Simulation summary

| formula | symmetry | system | method | result | measured |
|---|---|---|---|---|---|
| Bi₉Te | Pmma | - | r2SCAN+rVV10 | net spin moment 0.00 Bohr magnetons per atom | - |
| Ti₃NbN₄(101̄0) surface | P6₃/mmc | - | r2SCAN meta-GGA | specific surface energy 1.99 J m-2 | - |
| scandia(112) surface | Pna2₁ | - | r2SCAN meta-GGA | specific surface energy 1.45 J m-2 | - |
| Mg₃BiN | P6₃/mmc | temperature: 600, bands: hse06, carriers: holes, doping: 19 | strained cells' levels (r2SCAN, without spin-orbit coupling) | deformation potential E_def of the valence band 2.4 eV | - |
| Tl₆Ge₂O₇ | P3̄ | - | r2SCAN meta-GGA | net spin moment 0.00 Bohr magnetons per atom | - |
| Tl3TaS2 | P-6m2 | - | r2SCAN+rVV10 | V/N 24.0 Å³ per atom | - |
| Co₂Al₉ | P2₁/c | - | r2SCAN meta-GGA | intrinsic resistivity at 300 K 27.9 uOhm cm | - |
| cubic BaSnO3 | Pm-3m | - | r2SCAN meta-GGA | computed E_gap 1.57 eV | band gap 3.15 eV (powder, diffuse reflectance) |